Simulation summary

Within r²SCAN, LiPd2Sn (space group Fm-3m, #225) is found to have a ΔHf of -0.6 eV atom⁻¹.
Within r²SCAN, cesium ozonide (space group P2_1/c, #14) is found to have a volume per atom of 20 Å³ per atom.
Within r2SCAN+U, Ba3CuNiO5 (space group Pmmn, #59) is found to have a volume per atom of 16 Å³ per atom.
Within r²SCAN, K2CdZnF6 (space group Fm-3m, #225) is found to have a density of 4.11 g/cm^3 and a cohesive energy of 3.71 eV atom⁻¹.
Nb2VN5 (space group Cmcm) was studied in r²SCAN, where its density equals 5.28 g/cm^3, its energy above the convex hull of competing phases equals 174 meV atom⁻¹ and its cohesive energy equals 6.07 eV atom⁻¹.
Within r²SCAN, VRh2Pd2 (space group Cmcm, #63) is found to have a bulk modulus K of 230 GPa.
Li5Mn2O2F8 (space group P1, #1) was studied in r2SCAN+U (remark: the magnetic order is undecided), where its maximum local magnetic moment equals 3.25 μB, its saturation magnetization equals 0.00 T and its energetic preference for ferromagnetism over the lowest-lying alternative ordering equals -34 meV per magnetic atom.
Within r²SCAN, LiEuHfF7 (space group Cmcm, #63) is found to have a ΔHf of -3.9 eV atom⁻¹.
Within r2SCANh, CdPdO2 (space group Pmna, #53) is found to have a total magnetic moment per atom of 0.0 μB/atom.
Within DD-r2SCANH with spin-orbit coupling, silver antimonate (space group Fd-3m, #227) is found to have a calculated band gap of 3.0 eV. Measurements on it find a band gap of 2.3 eV (powder, spectroscopic ellipsometry).
Within r2SCANh, LiBi3O4Cl2 (space group Amm2, #38) is found to have a calculated minimum direct band gap of 4.06 eV, a density of 7.10 g/cm^3 and an energy above the convex hull of competing phases of 6 meV atom⁻¹.
Within r2SCAN+rVV10, Ba4Co2S4I5 (space group I4/m) (remark: the magnetic order is undecided) is found to have a maximum local magnetic moment of 2.17 μB and a saturation magnetization of 0.02 T.
Within r²SCAN, MgBeSiO4 (space group I-4, #82) is found to have a ΔHf of -3.0 eV atom⁻¹.
Within r²SCAN, ThRhAs (space group F-43m, #216) is found to have a density of 9.94 g/cm^3, an energy above the convex hull of competing phases of 131 meV atom⁻¹ and a cohesive energy of 5.93 eV atom⁻¹.
Within PBE, MgBr2·2H2O (space group C2/m, #12) is found to have a ΔHf of -1.2 eV atom⁻¹.
Within r²SCAN, HfCuAl (space group Cmcm) is found to have a volume per atom of 16 Å³ per atom.
Within r2SCAN+U, nickel oxyhydroxide (space group Pmn2_1, #31) is found to have a density of 5.14 g/cm^3, an energy above the convex hull of competing phases of 21 meV atom⁻¹ and a Fermi-level density of states of 0.18 per eV per atom. Experiment gives NiO(OH) (β) a density of 4.6 g/cm³.
Within r²SCAN, Rh2CdGe (space group I4/mmm, #139) is found to have a volume per atom of 15 Å³ per atom.
Within PBE, CsTaTe3 (space group P6_3/mmc, #194) is found to have a ΔHf of -0.6 eV atom⁻¹.
ZrCuSiAs-type LaMnAsO (space group P4/nmm, #129) was studied in r²SCAN, where its density equals 6.15 g/cm^3 and its cohesive energy equals 5.42 eV atom⁻¹.
HfB2O5 (space group I4_1/amd, #141) was studied in DD-r2SCANH with spin-orbit coupling, where its calculated band gap equals 8.1 eV.
Within r²SCAN, ScAlSi2 (space group P-3m1) is found to have a calculated band gap of 0.0 eV.
Within r²SCAN, CsCu3Si4O12 (space group C2/m, #12) is found to have a ΔHf of -2.2 eV atom⁻¹.
Within PBE, CaMg3 (space group Pm-3m, #221) (nonmagnetic calculation) is found to have a ΔHf of 0.0 eV atom⁻¹.
Ba2Pt2Zn (space group I4/mmm, #139) was studied in r²SCAN, where its volume per atom equals 32 Å³ per atom.
Within r²SCAN, KCo2In9 (space group P6/mmm, #191) is found to have a ΔHf of -0.1 eV atom⁻¹.
Within r2SCAN+rVV10, RbZrS2 (space group R-3m, #166) is found to have a ΔHf of -1.8 eV atom⁻¹.
TlAgSe (space group Pnma, #62) was studied in r²SCAN, where its density equals 8.74 g/cm^3, its energy above the convex hull of competing phases equals -10 meV atom⁻¹ and its cohesive energy equals 2.81 eV atom⁻¹. Experimentally, TlAgSe (Pnma) has a density of 8.93 g/cm³ (TiNiSi type, X-ray diffraction).
Within r²SCAN, LuMgSn (space group I4/mmm, #139) is found to have a ΔHf of -0.6 eV atom⁻¹.
LaHBr2 (space group P6_3/mmc, #194) was studied in PBE, where its total magnetic moment per atom equals 0.0 μB/atom.
CsNa2BP2 (space group I4/mmm, #139) was studied in HSE06, where its calculated minimum direct band gap equals 2.82 eV.
Zr5SnSb3 (space group P63/mcm) was studied in r²SCAN, where its ΔHf equals -0.8 eV atom⁻¹.